First-principles data

Formula; Space group; Theory; Cell volume per atom [Å³/atom]; experiment
BaPd2As2; C2/m; r2SCAN+rVV10; 21; -
K2Pb2Nb4O13; Amm2; r2SCAN; 14; -
InAlSe3; Cmc21; HSE06+D3; 25; -
LaN2Ni2; I-4m2, No. 119; r2SCAN; 14; -
WB2Se2S2; P3m1; rev-vdW-DF2; 17; -
α-As2Te3; C2/m; r2SCAN; 31; volume 28.25 Å³/atom (diffraction)
Cl5Hg3Rb3; P2/m, No. 10; r2SCAN+rVV10; 35; -
Na3Ir4Ge4; I-43m; r2SCAN; 19; -
beta-CN2Sr; R-3m, No. 166; optB86b-vdW; 17; volume 17.12 Å³/atom (293 K, diffraction)
pyrite-type CoTe2; -; r2SCAN; 22; CoTe2 (Pnnm): volume 21.60 Å³/atom (diffraction)
Cs2TeO4; C2/m; r2SCAN; 24; -
AuLaO2; P6_3/mmc, No. 194; r2SCAN; 19; -